Calculated properties

formula & space group & case & observed & theory & result \\
\hline
Al2RuMg(100) slab & Fm-3m & - & - & r²SCAN & E_surf 0.92 J/m^2 \\
Sn5Ca2Te8 & P4/mmm & - & - & r2SCAN+rVV10 & mass per unit volume 5.78 g/cm3; ΔE vs. competing phases 82 meV/atom; E_coh 3.41 eV/atom; electronic density of states at the Fermi level N(EF) 0.52 per eV per atom \\
TaTi2Y2RbO10 & P2_1/c & - & - & r²SCAN & rigidity modulus 46 GPa; Young's modulus E 118 GPa \\
Cs2LiCuTe2 & Pccm & - & - & HSE06+D3 & volume 30.5 Å^3/atom \\
Nb2TeSe3I4 & Pc & - & - & r2SCAN+rVV10 & calculated Eg 0.95 eV \\
Mn5Si3-type Y5Si3 & - & - & - & revTPSS & net magnetic moment μ 0.00 Bohr magnetons per atom \\
ordered K0.4Na0.6 & P4_2/mnm & - & - & r²SCAN & calculated Eg 0.00 eV \\
orthorhombic zinc silicon nitride & - & interstitial chlorine (Cl_i) & - & the study of a defect (r2SCAN, against HSE06's band edges) & ΔEf of the defect at midgap under optimal growth conditions for its formation 7.97 eV; formation energy of interstitial Cl at mid-gap, referenced to elemental Cl 6.00 eV \\
FeTa35N18 & Cm & - & - & r²SCAN & net magnetic moment μ 0.00 Bohr magnetons per atom \\
Bi2PbSr2Si3O12 & P2_1/m & - & - & r²SCAN & mass per unit volume 6.17 g/cm3; E_coh 5.51 eV/atom \\
orthorhombic lanthanum scandium oxide & Pnma & - & band gap = 6.0 eV (onset of optical conductivity) & DD-RSH-CAM & bandgap calculated with the DD-RSH-CAM functional 7.22 eV \\
Sn2Sc8BaTe8 & Pmma & - & - & r²SCAN & E_form -1.31 eV/atom \\